{"formula": "zinc-blende CoN", "case": "-3.6% [111] uniaxial strain", "xc": "PET-OMAD-S (machine-learned potential)", "volume [Å^3/atom]": 9.2}
{"formula": "trigonal ordered Cd0.5Zn0.5Se", "sg": "P3m1, No. 156", "case": "under 6 GPa", "xc": "PBE+D3+SOC", "computed E_gap [eV]": 1.05, "measured": "Cd0.5Zn0.5Se (alloy, F-43m) at ambient pressure: band gap 2.1 eV (experimental value quoted from Adachi's 2009 compilation)"}
{"formula": "monoclinic Pb3SSe2", "sg": "C2/m, No. 12", "case": "(001) biaxial strain, ε = +1.2%", "xc": "DFT-LDA", "volume [Å^3/atom]": 26.5}
{"formula": "hexagonal CO2", "sg": "P6222, No. 180", "xc": "SevenNet-l3i5 (machine-learned potential)", "total-energy difference E − E_P41212 [meV per atom]": 197.5}
{"formula": "InBi3Te3", "sg": "R3m", "xc": "GFN1-xTB (tight binding)", "lowest zone-center optical phonon frequency (negative if imaginary) [cm^-1]": 40.89}
{"formula": "cubic CuNiPdSn", "sg": "F-43m, No. 216", "xc": "DFT (PBEsol)", "volume [Å^3/atom]": 14.2}
{"formula": "monoclinic GeSi13", "sg": "Cm, No. 8", "case": "(001) biaxial strain, ε = -1.5%", "xc": "DFT (PBEsol)", "maximum first-shell bond length around germanium [angstrom]": 2.389, "relative change in the (001) interplanar spacing [%]": 1.001}
{"formula": "hexagonal Pt3Sn2Zn3", "sg": "P-6m2, No. 187", "xc": "PET-OMat-S (machine-learned potential)", "single-crystal elastic constant C11 [GPa]": 75.31, "single-crystal elastic constant C12 [GPa]": 102.4, "single-crystal elastic constant C13 [GPa]": 105.0, "single-crystal elastic constant C33 [GPa]": 201.1, "single-crystal elastic constant C44 [GPa]": 43.85}